Compound & Symmetry & Case & Functional & Result & expt. \\
\hline
alpha-Ti & - & - & linear response in r2SCAN & λ 0.56 & electron–phonon coupling constant 0.38 (hcp) \\
Ba1 Ge4 O9(02$\bar{2}$1) & P321 & - & r2SCAN & surface energy γ 1.13 J/m^2 & - \\
Al1 Bi1 O6 Te1 & P312 & - & HSE06 & HSE06 BTE lattice thermal conductivity κ$_L$ in the best-conducting direction at 300 K 6.61 W/(m·K) & - \\
Ca9 Ge3 O2 & P$\bar{3}$m1 & - & r2SCAN & shear modulus of elasticity 45 GPa; Young modulus 105 GPa & - \\
C3 Nb2 Ti1 & C2/m & - & PBEsol & density 7.00 g/cm3; E$_{compound}$ − E$_{competing}$ phases -1 meV per atom; electronic density of states at the Fermi level N(E$_F$) 0.32 per eV per atom & - \\
Ag1 Al3 As2 Te2 & C2 & - & r2SCAN+rVV10 & density 4.70 g/cm3; E$_{compound}$ − E$_{competing}$ phases 81 meV per atom; cohesive energy per atom 3.61 eV per atom & - \\
HgBi2 & P-3m1 & - & r2SCAN & density 10.07 g/cm3; E$_{compound}$ − E$_{competing}$ phases 54 meV per atom; cohesive energy per atom 1.61 eV per atom; electronic density of states at the Fermi level N(E$_F$) 0.24 per eV per atom & - \\
Al1 Ba2 Te5 Y1 & Cmc2$_1$ & - & MPB, on r2SCAN with the gap of HSE06 & minimum wavelength for anomalous GVD in a waveguide 883 nm & - \\
InS & R3m & - & HSE06+D3 & E$_f$ -0.63 eV per atom & InS (Pnnm): formation enthalpy -33.6 kcal/mol (298 K, combustion calorimetry) \\
O12 P2 S1 Sn2 & Cc & - & r2SCANh, of the electrons alone, at long wavelengths & birefringence Δn 0.015; n 1.590 & - \\
PrAg3Se3 & P-31m & - & HSE06 & density 6.64 g/cm3; E$_{compound}$ − E$_{competing}$ phases -3 meV per atom & - \\
Na2CdIn & F-43m & - & r2SCAN & calculated VBM–CBM gap 0.00 eV & - \\
ZrGeO4 & I41/a & (001) surface & r2SCAN & ionization energy 7.82 eV & - \\
Ir1 Ni1 O6 Sb1 & P4$_2$nm & - & r2SCAN+U & B$_0$ 215 GPa & - \\
wurtz-stannite AgCd$_2$GaS$_4$ & - & - & derived from AMSET without the carriers' screening of phonons (r2SCAN's bands fitted to HSE06's, with spin-orbit coupling), and from the phonons' Boltzmann equation (r2SCAN) & figure of merit zT at 600 K and optimal electron doping, with κ$_l$ scaled from its 300 K value 0.206 & - \\
Cr4 S8 Si1 & F$\bar{4}$3m & - & r2SCAN+U & density 3.37 g/cm3; E$_{compound}$ − E$_{competing}$ phases 44 meV per atom & - \\
Au1 Cr1 O4 & P$\bar{1}$ & - & r2SCAN+U & B$_0$ 118 GPa & - \\
O1 Sc2(311) & Fd$\bar{3}$m & - & r2SCAN & work function Φ 3.18 eV & - \\
Cd1 La2 O2 & I4/mmm & - & r2SCAN & shear modulus of elasticity 23 GPa; Young modulus 59 GPa & - \\
LiInSi2O6 & C2/c & - & r2SCAN & lattice thermal conductivity along the a axis at 300 K from the Boltzmann transport equation with r2SCAN 6.03 W/(m·K); κ$_{ph}$(300 K) parallel to b from the Peierls–Boltzmann equation at the r²SCAN level 6.53 W/(m·K); lattice thermal conductivity along the c axis at 300 K (BTE, r2SCAN) 11.06 W/(m·K); MFP below which phonons contribute 50% of κ$_{lat}$ at 300 K (r²SCAN, BTE) 42.1 nm; mean κ$_{lat}$ at 300 K with no phonon–isotope scattering (r2SCAN phonon BTE) 7.77 W/(m·K); relative weight of four-phonon processes in the scattering of heat-conducting phonons at 300 K (r2SCAN Boltzmann transport) 9.2 % & - \\
Cu1 S3 Sc1 Sr1 & Cmcm & - & HSE06 & calculated VBM–CBM gap 1.89 eV & band gap 2.24 eV (powder, diffuse reflectance) \\
Ge1 Se2 Sr1 & Pmc2$_1$ & - & r2SCAN & E$_f$ -1.28 eV per atom & - \\
Cu2 In1 S3 & Fdd2 & - & r2SCAN & MFP below which phonons contribute 50% of κ$_{lat}$ at 300 K (r²SCAN, BTE) 189.0 nm; relative weight of four-phonon processes in the scattering of heat-conducting phonons at 300 K (r2SCAN Boltzmann transport) 17.7 % & - \\
Au1 O2 Sc1 & R$\bar{3}$m & - & r2SCAN & B$_0$ 150 GPa & - \\